DFT-HSE06 predicts that NbSnAs (P4/nmm, #129) has a density of states within about 0.4 eV of the Fermi energy of 0.246 states/eV per atom.
DFT-r2SCAN gives Ni2GaSiGe2 (P1) a density of states within about 0.4 eV of the Fermi energy of 0.241 states/eV per atom.
mBEEF gives AlYAg₂ (Fm3̄m, #225) a density of states within about 0.4 eV of the Fermi energy of 0.386 states/eV per atom.
DFT-r2SCAN gives CdY₃Al₂ (P4/mmm, #123) a density of states within about 0.4 eV of the Fermi energy of 0.492 states/eV per atom.
DFT-PBEsol gives Hf₄PdCu (Cmmm, #65) a density of states within about 0.4 eV of the Fermi energy of 0.633 states/eV per atom.
DFT-r2SCAN predicts that CaPd2SnSi (I4mm) has a density of states within about 0.4 eV of the Fermi energy of 0.479 states/eV per atom.
DFT-r2SCAN predicts that In₂Ag₃Au₃Sb₂ (Pmm2, #25) (superlattice period 1 + 1) has a density of states within about 0.4 eV of the Fermi energy of 0.352 states/eV per atom.
N12 gives PdRu (P6̄m2, #187) (superlattice period 1 + 1) a density of states within about 0.4 eV of the Fermi energy of 1.455 states/eV per atom.
MS-PBEl gives Y3AsTe2 (P-3m1) a density of states within about 0.4 eV of the Fermi energy of 0.467 states/eV per atom.
OFR2 predicts that TaMo₃ (Fm3̄m, #225) has a density of states within about 0.4 eV of the Fermi energy of 0.506 states/eV per atom.
HSE12 gives CaLaTe₂ (P4/mmm, #123) a density of states within about 0.4 eV of the Fermi energy of 0.304 states/eV per atom.
OFR2 gives Ta₄WRu₃ (P4/mmm, #123) a density of states within about 0.4 eV of the Fermi energy of 0.870 states/eV per atom.
DFT-r2SCAN predicts that U₂BiSbTe₂ (P2₁/m, #11) (superlattice period 2 + 2) has a density of states within about 0.4 eV of the Fermi energy of 0.928 states/eV per atom, a spin polarization near the Fermi level of 82.91 % and a max. atomic spin moment ms of 2.702 Bohr magnetons.
DFT-PBEsol gives Sc2GaS (P63/mmc) a density of states within about 0.4 eV of the Fermi energy of 0.530 states/eV per atom.
DFT-HSE06 gives ordered TiCoSi₀.₅Ge₀.₅ (P2₁/m, #11) (superlattice period 2 + 2) a density of states within about 0.4 eV of the Fermi energy of 0.465 states/eV per atom.
WC predicts that SrRhNiBiSb (P4/nmm) (1 + 1 superlattice) has a density of states within about 0.4 eV of the Fermi energy of 0.655 states/eV per atom.
DFT-HSE06 gives rock-salt CdTe (Fm-3m) a density of states within about 0.4 eV of the Fermi energy of 0.344 states/eV per atom.
DFT-PBEsol gives ScTlCu₂O₄ (P6̄m2, #187) (superlattice period 2 + 2) a density of states within about 0.4 eV of the Fermi energy of 0.483 states/eV per atom.
mBEEF gives Ca4Mg3Cd (Im-3m) a density of states within about 0.4 eV of the Fermi energy of 0.764 states/eV per atom.
GFN1-xTB (tight binding) predicts that NbSeS (R3m, #160) (superlattice period 1 + 1) has a density of states within about 0.4 eV of the Fermi energy of 1.088 states/eV per atom.
WC predicts that YCoFeSi₂ (I4̄m2, #119) has a density of states within about 0.4 eV of the Fermi energy of 0.569 states/eV per atom.
PBEsol+SOC predicts that full-Heusler FeCo₂Al has a density of states within about 0.4 eV of the Fermi energy of 0.492 states/eV per atom, a max. atomic spin moment ms of 2.701 Bohr magnetons and a largest absolute orbital contribution to an atom's magnetic moment of 0.051 Bohr magnetons. In experiments on CoFe0.5Al0.5 (Pm-3m), the ordered moment is 2.68 μB (film, 10 nm, for Fe, 300 K, XMCD sum rules).
HSE12s predicts that TiSe (P6̄m2, #187) has a density of states within about 0.4 eV of the Fermi energy of 0.180 states/eV per atom.
DFT-PBEsol gives ordered Ta₀.₂₅Nb₀.₇₅Ni (I4mm, #107) a density of states within about 0.4 eV of the Fermi energy of 0.676 states/eV per atom.